DFT results

Compound & Space group & Case & Functional & Remark & Result & experimental value \\
\hline
scheelite-type AgReO4 & - & +2.4% biaxial strain in the (100) plane & PBEsol & - & effective mass of electrons 0.97 m_0 & - \\
C1 Ge1 Mo2 & P3m1 & - & LDA & doubtful & density of states at the Fermi level 0.337 states/eV per atom & - \\
Hf2 O8 Ti1 Zr1 & I-4 & -1.2% biaxial strain in the (100) plane & CHGNet 0.3.0+D3(BJ) (machine-learned potential) & - & energy relative to the unstrained structure 2.399 meV per atom; direction-averaged in-plane stress σip (positive for tension) -3.693 GPa & - \\
Gd3 La1 O6 & Pm & - & PBE & - & lattice constant a 6.012 Å; b lattice parameter 3.781 Å; cell length c 6.605 Å; crystal density 7.815 g/cm^3; nearest-neighbor distance averaged over all atoms 2.320 Å; lattice parameter β (conventional cell) 90.32 ° & - \\
beta-PbF2 & - & +3% biaxial strain in the (111) plane & LAK & - & energy relative to the unstrained structure 8.593 meV per atom; direction-averaged in-plane stress σip (positive for tension) 2.762 GPa & - \\
Ca1 O2 S1 Ti1 & P4/mmm & - & GW (G₀W₀@PBEsol) & - & calculated band gap 1.98 eV & - \\
α-Sn & - & - & r²SCAN & - & density of states within about 0.2 eV of the Fermi energy 0.026 states/eV per atom & - \\
Pb2 S1 Se1 & P4/mmm & - & PBE & doubtful: it includes the strain energy of another functional's geometry & heat of formation -0.53 eV atom⁻¹ & - \\
SC16 GaAs & Pa-3 & at 4 GPa & LDA & - & cell volume per atom 19.5 Å³ per atom & GaAs (F-43m) at ambient pressure: volume 22.59 Å³/atom (diffraction) \\
Al1 Bi1 Fe2 O6 & R3 & at 3 GPa & PBE & - & net spin moment 0.00 Bohr magnetons per atom & - \\
half-Heusler TiFeSb & - & - & PBEsol & - & heat of formation -0.42 eV atom⁻¹ & - \\
CuAu-ordered Ga2AsSb & P-4m2 & - & PET-OMat-S (machine-learned potential) & - & bulk modulus B 51 GPa & - \\
Ba1 O6 Pb1 Zr2 & Cmcm & - & MACE-MPA-0 (machine-learned potential) & - & minimum optical phonon frequency ω_min at the Γ point (imaginary modes negative) -42.50 cm-1 & - \\
Au1 Ga1 Hf1 & P-6m2 & +4.5% biaxial strain in the (0001) plane, other dimensions held & PET-OMat-S (machine-learned potential) & - & energy relative to the unstrained structure 64.73 meV per atom; direction-averaged in-plane stress σip (positive for tension) 11.16 GPa & - \\
C2 Hf2 N1 Ti1 & I4mm & - & PBE & - & crystal density 10.59 g/cm^3; nearest-neighbor distance averaged over all atoms 2.229 Å; lattice constant a 3.194 Å; cell length c 13.62 Å; average Ti-site bond length (6 nearest neighbors) 2.251 Å & - \\
Ca1 I8 Pb3 & - & free-standing 2D crystal, +0.75% biaxial strain in its plane & r2SCAN+rVV10 & - & calculated minimum direct band gap 3.534 eV & - \\
PbZnSSe & P3m1 & - & MACE-MPA-0 (machine-learned potential) & - & heat of formation -0.50 eV atom⁻¹ & - \\
wurtz-stannite MgCu2SiSe4 & - & -4.5% uniaxial strain along [100] & r²SCAN & - & cell volume per atom 21.6 Å³ per atom & unstrained MgCu2SiSe4 (Pmn21): volume 21.98 Å³/atom (293 K, diffraction) \\
PdAuSn2 & P-3m1 & -1% uniaxial strain along [0001] & CHGNet 0.3.0 (machine-learned potential) & - & cell volume per atom 22.1 Å³ per atom & - \\
Ag1 Cd2 Fe1 O4 & P2/m & - & PBE & - & calculated band gap 0.00 eV & - \\
Fe1 Mn6 Pt1 & Cmcm & - & PBEsol & doubtful & calculated band gap 0.00 eV & - \\
N6 Nb4 Ta1 V1 & P-6 & -1% uniaxial strain along [1-100] & PBEsol & - & calculated band gap 0.00 eV & - \\
wurtzite CdSe & - & - & PET-OMAD-S+D3(BJ) (machine-learned potential) & without LO-TO splitting & highest phonon wavenumber at q = 0 (without LO–TO splitting) 195 cm-1 & - \\
Li2 O4 S1 & Fddd & - & PBEsol & - & effective mass of electrons 0.62 m_0 & - \\
TaNbO4 & P21/c & - & r²SCAN & - & heat of formation -2.83 eV atom⁻¹ & - \\
B2 TiRu & Pm-3m & - & PET-OMat-S (machine-learned potential) & - & cell volume per atom 14.6 Å³ per atom & volume 14.42 Å³/atom (diffraction) \\
Al3 Ga1 N4 & Pm & Pm order with 38% unlike pairs & PBEsol & - & heat of formation -1.29 eV atom⁻¹ & - \\
Mg1 O2 Zn1 & R-3m & +0.5% uniaxial strain along [11-20] & rigid-ion Morse (force field) & - & minimum optical phonon frequency ω_min at the Γ point (imaginary modes negative) 121.3 cm-1 & - \\
Co5 Fe1 Mn1 Pt1 & Pmmm & -3.6% uniaxial strain along [001], other dimensions held & PBEsol & - & largest on-site spin moment 2.473 μB; longitudinal stress in uniaxial tension (+) or compression (−) -13.48 GPa & - \\
Zr2AlN MAX phase & - & +2% biaxial strain in the (0001) plane & PBEsol & - & density of states within about 0.2 eV of the Fermi energy 0.392 states/eV per atom & - \\
O3 Te1 & R-3c & at 5 GPa & PBE & - & lattice constant a 4.928 Å; cell length c 13.19 Å; crystal density 6.309 g/cm^3; nearest-neighbor distance averaged over all atoms 1.939 Å; smallest first-neighbour distance of tellurium 1.939 Å; longest Te–neighbour distance in the first coordination sphere 1.939 Å & O3 Te1 (R-3c) at ambient pressure: a = 4.9, c = 13.02 Å (powder X-ray diffraction), density 5.07 g/cm³ \\
Nb1 O8 Ta1 Y2 & C2 & -2% biaxial strain in the (001) plane & PBE & - & calculated minimum direct band gap 3.776 eV & - \\